Within HSE06, tetragonal Cu$_{2}$Pt$_{2}$O$_{3}$ in I4$_{1}$/amd, tetragonal (temperature: 300) is found to have a lattice thermal conductivity along c at 300 K by the Boltzmann equation in HSE06 of 27.44 W/(m K). Within r2SCAN+rVV10, monoclinic SbOCl in P2$_{1}$/c, monoclinic is found to have a magnetic moment of 0.00 μB per atom. ZnGa2SiSb4 in Pmn21 was studied in HSE06+D3, where its volume equals 26.9 Å³ per atom. rhombohedral Cu$_{4}$Co$_{3}$GaO$_{8}$ in R-3m, rhombohedral was studied in r2SCAN+U with the gap of HSE06, with independent particles, where its film's extinction coefficient k at 248 nm equals 1.66 and its film's refractive index n at 248 nm equals 2.72. Within Boltzmann equation in PET-MAD, on a structure that the potential relaxed and DFT didn't, cubic NaBaGeNbO$_{6}$ in F-43m, cubic (temperature: 300) is found to have a mean lattice thermal conductivity at 300 K by the Boltzmann equation in a learned potential of 9.12 W/(m K), a lattice thermal conductivity in its best direction at 300 K by the Boltzmann equation in a learned potential of 9.12 W/(m K), a lattice thermal conductivity in its worst direction at 300 K by the Boltzmann equation in a learned potential of 9.12 W/(m K), a ratio of the best direction's lattice thermal conductivity to the worst's at 300 K by the Boltzmann equation in a learned potential of 1.00, a mean lattice thermal conductivity with one isotope of each element at 300 K by the Boltzmann equation in a learned potential of 9.17 W/(m K) and a mean width of the phonons, as a share of their frequency, at 300 K by the Boltzmann equation in a learned potential of 2.10 %. orthorhombic AuS in Cccm, orthorhombic was studied in r2SCAN, where its formation energy equals -0.08 eV per atom. Within r2SCANh, orthorhombic Ti$_{2}$PoO$_{6}$ in Pnma, orthorhombic is found to have a formation energy of -2.59 eV per atom. Within r2SCAN, Zn2PdO3 in P42/mmc is found to have a density of 6.53 g/cm³, an energy above competing phases of 45 meV/atom and a cohesive energy of 3.84 eV/atom. Within r2SCAN, the tetragonal MnNi$_{2}$Pt(111) surface in P4/mmm, tetragonal is found to have a surface energy of 1.96 J/m². Within r2SCAN, orthorhombic Eu$_{2}$Ta$_{4}$WMoS$_{12}$ in Amm2, orthorhombic is found to have a density of 6.69 g/cm³, an energy above competing phases of -8 meV/atom and a cohesive energy of 5.69 eV/atom. Within r2SCAN+U, FeAlF5 in C2/m is found to have a formation energy of -3.29 eV per atom. cubic Pr$_{4}$OsTl in F-43m, cubic was studied in r2SCAN, where its bulk modulus equals 59 GPa. Ba2La4Mg3HfTa2O18 in P21/c was studied in r2SCAN, where its bulk modulus equals 146 GPa. tetragonal NaCaN$_{4}$ in I4$_{1}$/amd, tetragonal was studied in r2SCAN, where its shear modulus equals 24 GPa and its Young's modulus equals 63 GPa. In the lab, IrTe2 (C2) shows a volume of 23.77 Å³/atom (100 K, diffraction). orthorhombic IrTe$_{2}$ in Pnnm, orthorhombic was studied in r2SCAN+rVV10, where its volume equals 24.1 Å³ per atom. monoclinic Ti$_{2}$Sn$_{6}$Ge$_{2}$O$_{5}$ in P2$_{1}$, monoclinic (gap: HSE06, wavelength: 365, period: 100, width: 30, height: 150) was studied in r2SCAN, with independent particles, where its film's refractive index n at 365 nm equals 3.21 and its film's extinction coefficient k at 365 nm equals 2.41. orthorhombic TlAlO$_{3}$ in Pnma, orthorhombic (temperature: 300, bands: hse06, carriers: electrons, doping: 19) was studied in AMSET (r2SCAN's bands fitted to HSE06's, with spin-orbit coupling), where its Seebeck coefficient with 10¹⁹ electrons per cm³ at 300 K by AMSET equals -110 μV/K, its peak power factor with electrons at 300 K by AMSET equals 3.5 μW/(cm K²), its peak power factor with electrons at 300 K by AMSET along the best axis equals 3.9 μW/(cm K²), its ratio of the best axis's peak power factor with electrons at 300 K by AMSET to the worst axis's at that doping equals 1.2 and its peak figure of merit with electrons at 300 K for an assumed lattice equals 0.09. Within HSE06, MgTi10WO24 in Immm is found to have a theoretical band gap of 3.27 eV. Within BSE on r2SCAN, orthorhombic MgAlNOF$_{6}$ in Ima2, orthorhombic is found to have a linear dichroism of the O K edge of 13.71 Mb and a depth of the O K edge's first peak under the conduction band by the Bethe-Salpeter equation of 7.6 eV. Within HSE06, hexagonal MgS in P6$_{3}$/mmc, hexagonal is found to have a lattice thermal conductivity in its best direction at 300 K by the Boltzmann equation in HSE06 of 24.20 W/(m K). The (100) surface of LaNiN in P42/mmc (no spin) was studied in r2SCAN, where its surface energy equals 1.55 J/m². Within HSE06, tetragonal Tl$_{2}$ZnSiTe$_{4}$ in I-42m, tetragonal is found to have a theoretical least direct gap of 1.03 eV, a theoretical band gap with spin-orbit coupling of 0.76 eV, a density of 6.70 g/cm³ and an energy above competing phases of 6 meV/atom. orthorhombic Ga$_{5}$As$_{5}$H$_{5}$I$_{2}$BrCl$_{2}$ in Pmn2$_{1}$, orthorhombic was studied in r2SCAN with independent particles and HSE06's gap, at long wavelengths, where its long-wave birefringence by independent particles equals 0.193 and its long-wave refractive index by independent particles equals 2.33. Within r2SCAN, 3C-GeC is found to have a volume of 11.9 Å³ per atom.